Calculated properties

Task: estimate the r2SCAN+D4 result for Bi2O2(TeO3) (Aem2).
Answer: volume 16 Å³/atom
Measurements on it find a volume of 16.48 Å³/atom (diffraction).

Q: What does r2SCAN meta-GGA give for LiBaCu2Sb2 (P-3m1)?
A: The net magnetic moment is 0.0 μB/atom.

Q: What does r2SCAN+rVV10 give for Tl3SrCl5 (Cm) (remark: without LO-TO splitting)?
A: The highest zone-center phonon frequency is 185 cm-1.

Q: What does DD-r2SCANH with spin-orbit coupling give for KAgZnS2 (I-4m2)?
A: The theoretical band gap is 2.5 eV.